DFT results

Sr2CuWS6 (Fm-3m, no. 225) by RPBE => calculated E_gap 0.0 eV
cubic BaZrO3 (Pm-3m), -0.5% uniaxial strain along [111] by RPBE => calculated E_gap 3.1 eV; vs experiment: unstrained BaZrO3 (cubic perovskite, Pm-3m): band gap 4.74 eV (UV-visible transmittance)